Simulation summary

Crystal; Space group; Functional; Remark; Result; experiment
ordered CdTe0.5S0.5; R3m; r2SCAN+rVV10; -; "lattice thermal conductivity along a at 300 K by the Boltzmann equation in r2SCAN 3.71 W/(m K); lattice thermal conductivity along b at 300 K by the Boltzmann equation in r2SCAN 3.71 W/(m K); lattice thermal conductivity along c at 300 K by the Boltzmann equation in r2SCAN 3.22 W/(m K); free path beyond which half of the heat is carried at 300 K by the Boltzmann equation in r2SCAN 57.2 nm; mean lattice thermal conductivity with one isotope of each element at 300 K by the Boltzmann equation in r2SCAN 3.59 W/(m K); share of the heat-carrying phonons' scattering that is by four-phonon collisions at 300 K by the Boltzmann equation in r2SCAN 34.0 %"; -
Mn2SnS4; Pnma; r2SCAN meta-GGA; without scattering by spins; "lattice thermal conductivity along a at 300 K by the Boltzmann equation in r2SCAN 0.88 W/(m K); lattice thermal conductivity along b at 300 K by the Boltzmann equation in r2SCAN 1.41 W/(m K); lattice thermal conductivity along c at 300 K by the Boltzmann equation in r2SCAN 1.45 W/(m K); mean lattice thermal conductivity with one isotope of each element at 300 K by the Boltzmann equation in r2SCAN 1.26 W/(m K); lattice thermal conductivity in its best direction at 300 K by the Boltzmann equation in r2SCAN 1.45 W/(m K)"; -
CuMg2InS4; I-42m; r2SCAN+rVV10; -; "lattice thermal conductivity along a at 300 K by the Boltzmann equation in r2SCAN 9.37 W/(m K); lattice thermal conductivity along b at 300 K by the Boltzmann equation in r2SCAN 9.37 W/(m K); lattice thermal conductivity along c at 300 K by the Boltzmann equation in r2SCAN 7.09 W/(m K); free path beyond which half of the heat is carried at 300 K by the Boltzmann equation in r2SCAN 111.9 nm; mean lattice thermal conductivity with one isotope of each element at 300 K by the Boltzmann equation in r2SCAN 8.68 W/(m K); share of the heat-carrying phonons' scattering that is by four-phonon collisions at 300 K by the Boltzmann equation in r2SCAN 16.6 %"; -
ilmenite-type magnesium titanium trioxide; -; r2SCAN meta-GGA; -; "lattice thermal conductivity along a at 300 K by the Boltzmann equation in r2SCAN 12.27 W/(m K); lattice thermal conductivity along b at 300 K by the Boltzmann equation in r2SCAN 12.27 W/(m K); lattice thermal conductivity along c at 300 K by the Boltzmann equation in r2SCAN 11.33 W/(m K); free path beyond which half of the heat is carried at 300 K by the Boltzmann equation in r2SCAN 47.4 nm; mean lattice thermal conductivity with one isotope of each element at 300 K by the Boltzmann equation in r2SCAN 12.09 W/(m K); share of the heat-carrying phonons' scattering that is by four-phonon collisions at 300 K by the Boltzmann equation in r2SCAN 4.0 %"; thermal conductivity 7.53 W/(m K) (commercial dielectric ceramic grade), thermal conductivity 6.7 W/(m K) (ceramic, 298 K, 1.7% porosity)
pyroxene-type BiGaO3; -; r2SCAN meta-GGA; -; "lattice thermal conductivity along a at 300 K by the Boltzmann equation in r2SCAN 4.02 W/(m K); lattice thermal conductivity along b at 300 K by the Boltzmann equation in r2SCAN 3.14 W/(m K); lattice thermal conductivity along c at 300 K by the Boltzmann equation in r2SCAN 1.89 W/(m K); free path beyond which half of the heat is carried at 300 K by the Boltzmann equation in r2SCAN 14.3 nm; mean lattice thermal conductivity with one isotope of each element at 300 K by the Boltzmann equation in r2SCAN 3.03 W/(m K); share of the heat-carrying phonons' scattering that is by four-phonon collisions at 300 K by the Boltzmann equation in r2SCAN 11.5 %"; -
Al8BiAs7; F-43m; r2SCAN meta-GGA; -; "lattice thermal conductivity along a at 300 K by the Boltzmann equation in r2SCAN 37.71 W/(m K); lattice thermal conductivity along b at 300 K by the Boltzmann equation in r2SCAN 37.71 W/(m K); lattice thermal conductivity along c at 300 K by the Boltzmann equation in r2SCAN 37.71 W/(m K); free path beyond which half of the heat is carried at 300 K by the Boltzmann equation in r2SCAN 199.3 nm; mean lattice thermal conductivity with one isotope of each element at 300 K by the Boltzmann equation in r2SCAN 37.71 W/(m K); share of the heat-carrying phonons' scattering that is by four-phonon collisions at 300 K by the Boltzmann equation in r2SCAN 14.3 %"; -
CsGdBeTe3; Cmcm; r2SCAN meta-GGA; without scattering by spins; "lattice thermal conductivity along a at 300 K by the Boltzmann equation in r2SCAN 1.19 W/(m K); lattice thermal conductivity along b at 300 K by the Boltzmann equation in r2SCAN 0.32 W/(m K); lattice thermal conductivity along c at 300 K by the Boltzmann equation in r2SCAN 0.65 W/(m K); mean lattice thermal conductivity with one isotope of each element at 300 K by the Boltzmann equation in r2SCAN 0.73 W/(m K); lattice thermal conductivity in its best direction at 300 K by the Boltzmann equation in r2SCAN 1.19 W/(m K)"; -
ordered Hg0.2Cd0.8S; R3m; r2SCAN meta-GGA; -; "lattice thermal conductivity along a at 300 K by the Boltzmann equation in r2SCAN 3.24 W/(m K); lattice thermal conductivity along b at 300 K by the Boltzmann equation in r2SCAN 3.24 W/(m K); lattice thermal conductivity along c at 300 K by the Boltzmann equation in r2SCAN 1.40 W/(m K); free path beyond which half of the heat is carried at 300 K by the Boltzmann equation in r2SCAN 18.1 nm; mean lattice thermal conductivity with one isotope of each element at 300 K by the Boltzmann equation in r2SCAN 2.69 W/(m K); share of the heat-carrying phonons' scattering that is by four-phonon collisions at 300 K by the Boltzmann equation in r2SCAN 32.0 %"; -
ordered Mg0.75Zn0.25Se; P-43m; r2SCAN meta-GGA; -; "lattice thermal conductivity along a at 300 K by the Boltzmann equation in r2SCAN 16.21 W/(m K); lattice thermal conductivity along b at 300 K by the Boltzmann equation in r2SCAN 16.21 W/(m K); lattice thermal conductivity along c at 300 K by the Boltzmann equation in r2SCAN 16.21 W/(m K); free path beyond which half of the heat is carried at 300 K by the Boltzmann equation in r2SCAN 132.5 nm; mean lattice thermal conductivity with one isotope of each element at 300 K by the Boltzmann equation in r2SCAN 17.37 W/(m K); share of the heat-carrying phonons' scattering that is by four-phonon collisions at 300 K by the Boltzmann equation in r2SCAN 15.1 %"; -
Li2PdO3; C2/m; r2SCAN meta-GGA; -; "lattice thermal conductivity along a at 300 K by the Boltzmann equation in r2SCAN 7.50 W/(m K); lattice thermal conductivity along b at 300 K by the Boltzmann equation in r2SCAN 6.58 W/(m K); lattice thermal conductivity along c at 300 K by the Boltzmann equation in r2SCAN 4.67 W/(m K); free path beyond which half of the heat is carried at 300 K by the Boltzmann equation in r2SCAN 20.8 nm; mean lattice thermal conductivity with one isotope of each element at 300 K by the Boltzmann equation in r2SCAN 6.15 W/(m K); share of the heat-carrying phonons' scattering that is by four-phonon collisions at 300 K by the Boltzmann equation in r2SCAN 14.0 %"; -
ordered In0.5Ga0.5N; P3m1; r2SCAN meta-GGA; -; "lattice thermal conductivity along a at 300 K by the Boltzmann equation in r2SCAN 82.96 W/(m K); lattice thermal conductivity along b at 300 K by the Boltzmann equation in r2SCAN 82.96 W/(m K); lattice thermal conductivity along c at 300 K by the Boltzmann equation in r2SCAN 64.69 W/(m K); free path beyond which half of the heat is carried at 300 K by the Boltzmann equation in r2SCAN 213.9 nm; mean lattice thermal conductivity with one isotope of each element at 300 K by the Boltzmann equation in r2SCAN 80.28 W/(m K); share of the heat-carrying phonons' scattering that is by four-phonon collisions at 300 K by the Boltzmann equation in r2SCAN 6.0 %"; -
half-Heusler ThNiSn; -; r2SCAN meta-GGA; -; "lattice thermal conductivity along a at 300 K by the Boltzmann equation in r2SCAN 6.58 W/(m K); lattice thermal conductivity along b at 300 K by the Boltzmann equation in r2SCAN 6.58 W/(m K); lattice thermal conductivity along c at 300 K by the Boltzmann equation in r2SCAN 6.58 W/(m K); free path beyond which half of the heat is carried at 300 K by the Boltzmann equation in r2SCAN 28.9 nm; mean lattice thermal conductivity with one isotope of each element at 300 K by the Boltzmann equation in r2SCAN 6.68 W/(m K); share of the heat-carrying phonons' scattering that is by four-phonon collisions at 300 K by the Boltzmann equation in r2SCAN 7.4 %"; -
clinosafflorite (cobalt diarsenide); -; r2SCAN+rVV10; -; "lattice thermal conductivity along a at 300 K by the Boltzmann equation in r2SCAN 28.71 W/(m K); lattice thermal conductivity along b at 300 K by the Boltzmann equation in r2SCAN 33.26 W/(m K); lattice thermal conductivity along c at 300 K by the Boltzmann equation in r2SCAN 31.43 W/(m K); free path beyond which half of the heat is carried at 300 K by the Boltzmann equation in r2SCAN 71.4 nm; mean lattice thermal conductivity with one isotope of each element at 300 K by the Boltzmann equation in r2SCAN 29.74 W/(m K); share of the heat-carrying phonons' scattering that is by four-phonon collisions at 300 K by the Boltzmann equation in r2SCAN 4.7 %"; thermal conductivity 11.7 W/(m K) (polycrystal, 300 K, total thermal conductivity)
Pr3O4Br; Cmcm; r2SCAN meta-GGA; -; "lattice thermal conductivity along a at 300 K by the Boltzmann equation in r2SCAN 5.61 W/(m K); lattice thermal conductivity along b at 300 K by the Boltzmann equation in r2SCAN 2.76 W/(m K); lattice thermal conductivity along c at 300 K by the Boltzmann equation in r2SCAN 4.58 W/(m K); free path beyond which half of the heat is carried at 300 K by the Boltzmann equation in r2SCAN 12.3 nm; mean lattice thermal conductivity with one isotope of each element at 300 K by the Boltzmann equation in r2SCAN 4.33 W/(m K); share of the heat-carrying phonons' scattering that is by four-phonon collisions at 300 K by the Boltzmann equation in r2SCAN 13.7 %"; -
Mg2HgZnSe4; I-42m; r2SCAN+rVV10; -; "lattice thermal conductivity along a at 300 K by the Boltzmann equation in r2SCAN 2.49 W/(m K); lattice thermal conductivity along b at 300 K by the Boltzmann equation in r2SCAN 2.49 W/(m K); lattice thermal conductivity along c at 300 K by the Boltzmann equation in r2SCAN 2.04 W/(m K); free path beyond which half of the heat is carried at 300 K by the Boltzmann equation in r2SCAN 30.8 nm; mean lattice thermal conductivity with one isotope of each element at 300 K by the Boltzmann equation in r2SCAN 2.39 W/(m K); share of the heat-carrying phonons' scattering that is by four-phonon collisions at 300 K by the Boltzmann equation in r2SCAN 26.0 %"; -
kesterite copper zinc tin sulphide; -; r2SCAN meta-GGA; -; "lattice thermal conductivity along a at 300 K by the Boltzmann equation in r2SCAN 9.29 W/(m K); lattice thermal conductivity along b at 300 K by the Boltzmann equation in r2SCAN 9.29 W/(m K); lattice thermal conductivity along c at 300 K by the Boltzmann equation in r2SCAN 9.56 W/(m K); free path beyond which half of the heat is carried at 300 K by the Boltzmann equation in r2SCAN 204.2 nm; mean lattice thermal conductivity with one isotope of each element at 300 K by the Boltzmann equation in r2SCAN 9.48 W/(m K); share of the heat-carrying phonons' scattering that is by four-phonon collisions at 300 K by the Boltzmann equation in r2SCAN 18.0 %"; thermal conductivity 5.1 W/(m K) (single crystal, 295 K, 3-omega method)